First-principles data

Calculations on kesterite Cu<sub>2</sub>ZnSnSe<sub>4</sub> [I-4] with PBEsol yield an atomic volume of 22.7 A^3/atom. When Cu2ZnSnSe4 (I-42m) is measured, the volume is 22.93 Å³/atom (diffraction).
With SevenNet-0 (machine-learned potential), we obtain for tetragonal Ca<sub>2</sub>AuGaO<sub>4</sub> [P4/mmm] an atomic volume of 13.6 A^3/atom.
Calculations on TlCl [Pm-3m] with PET-MAD-S 1.6 (machine-learned potential) yield an atomic volume of 28.3 A^3/atom. When it is measured, the volume is 29.68 Å³/atom (diffraction).
Calculations on hexagonal ZrMn<sub>6</sub>Al<sub>3</sub>As<sub>3</sub> [P-6m2] with PET-OMat-S (machine-learned potential) yield an atomic volume of 14.2 A^3/atom.
With PBE+D4, we obtain for trigonal ordered CdS<sub>0.5</sub>Te<sub>0.5</sub> [P3m1] (+1.5% isotropic strain within the (0001) plane) an atomic volume of 30.2 A^3/atom.
With PBEsol, we obtain for hexagonal ScVAlC [P-6m2] (uniaxial strain ∥ [11-20]: -2%) an atomic volume of 13.7 A^3/atom.
Calculations on YGa2InN4 [P2/m] with PET-MAD-S 1.6 (machine-learned potential) yield an atomic volume of 11.4 A^3/atom.
Calculations on tetragonal Ga<sub>2</sub>AlSb<sub>3</sub> [I-4m2] with PBE yield an atomic volume of 30.0 A^3/atom.
Calculations on hexagonal WMoS<sub>2</sub>Se<sub>2</sub> [P-6m2] (-1% isotropic strain within the (0001) plane) with GFN1-xTB (tight binding) (remark: doubtful: it relaxed to a cell whose proportions differ from the given one's by over 8%) yield an atomic volume of 17.9 A^3/atom.
Calculations on hexagonal ZrN [P-6m2] with PBE yield an atomic volume of 12.5 A^3/atom. Measurements on ZrN (Fm-3m) find a volume of 11.99 Å³/atom (diffraction).
With r2SCAN, we obtain for monoclinic TiTa<sub>2</sub>NbN<sub>4</sub> [P2/m] (at p = 3 GPa) an atomic volume of 10.3 A^3/atom.
Calculations on orthorhombic Ti<sub>3</sub>Al<sub>5</sub> [Pmmm] with PBEsol yield an atomic volume of 15.6 A^3/atom.
With rev-vdW-DF2, we obtain for trigonal TaSiCSn [P3m1] an atomic volume of 17.3 A^3/atom.
Calculations on Co2HfSi2 [I4/mmm] (at 8 GPa) with PBE yield an atomic volume of 12.9 A^3/atom.
With PBE, we obtain for cubic WO<sub>3</sub> [Pm-3m] (-0.5% isotropic strain within the (001) plane) an atomic volume of 13.7 A^3/atom. As measured, unstrained WO3 (P21/c) has a volume of 13.22 Å³/atom (diffraction).
Calculations on trigonal MgZn<sub>2</sub>O<sub>3</sub> [P3m1] with PBEsol yield an atomic volume of 11.9 A^3/atom.
Calculations on CsRb5Au2Ge8 [Pmm2] with SevenNet-l3i5+D3(BJ) (machine-learned potential) yield an atomic volume of 32.5 A^3/atom.
Calculations on MnP-type PtGe (uniaxial strain ∥ [010]: +2%) with PBEsol yield an atomic volume of 16.5 A^3/atom. In the lab, unstrained PtGe (Pnma) shows a volume of 16.14 Å³/atom (diffraction).
With MACE-MPA-0 (machine-learned potential), we obtain for hexagonal LiScS<sub>2</sub> [P-6m2] an atomic volume of 21.2 A^3/atom.
With MACE-MPA-0 (machine-learned potential), we obtain for monoclinic Sr<sub>2</sub>SO<sub>5</sub> [C2/m] an atomic volume of 16.2 A^3/atom.
Calculations on Ni2Al5 [P63/mmc] with SevenNet-l3i5 (machine-learned potential) yield an atomic volume of 14.2 A^3/atom.
With SevenNet-0+D3(BJ) (machine-learned potential), we obtain for cubic ordered Sc<sub>0.75</sub>Al<sub>0.25</sub>N [P-43m] (uniaxial strain ∥ [110]: -0.75%) an atomic volume of 13.2 A^3/atom.
With rVV10, we obtain for rock-salt PbSe [Fm-3m] (initial space group R3m) an atomic volume of 30.4 A^3/atom. When it is measured, the volume is 28.67 Å³/atom (298 K, diffraction).
Calculations on ZnS [F-43m] (at 12 GPa) with PET-MAD-S 1.6 (machine-learned potential) yield an atomic volume of 17.3 A^3/atom. Experiment gives ZnS (F-43m) at ambient pressure a volume of 19.84 Å³/atom (diffraction).
Calculations on wurtzite CdSe (+1.2% isotropic strain within the (0001) plane) with bond-order (force field) yield an atomic volume of 28.0 A^3/atom. In experiments on unstrained CdSe (P63mc), the volume is 28.05 Å³/atom (diffraction).
Calculations on trigonal Sn<sub>2</sub>GeTe<sub>3</sub> [P-3m1] with AM05 yield an atomic volume of 30.0 A^3/atom.
With PBE, we obtain for cubic Ho<sub>5</sub>Fe<sub>3</sub>Al<sub>2</sub> [I2<sub>1</sub>3] an atomic volume of 20.6 A^3/atom.
Calculations on trigonal AgCu<sub>2</sub>Au [P3m1] with PBEsol yield an atomic volume of 14.4 A^3/atom.
Calculations on tetragonal RbBr<sub>2</sub>F [P4/mmm] with PET-MAD-S 1.6 (machine-learned potential) yield an atomic volume of 29.9 A^3/atom.
Calculations on Sc2GaAlO6 [Cm] (+3.6% biaxial strain in the (100) plane) with PET-OMat-S (machine-learned potential) yield an atomic volume of 11.8 A^3/atom.
Calculations on double perovskite Cs2InBiBr6 [Fm-3m] with PBEsol yield an atomic volume of 39.6 A^3/atom.
Calculations on Li3Pt [Fm-3m] with LDA yield an atomic volume of 12.9 A^3/atom.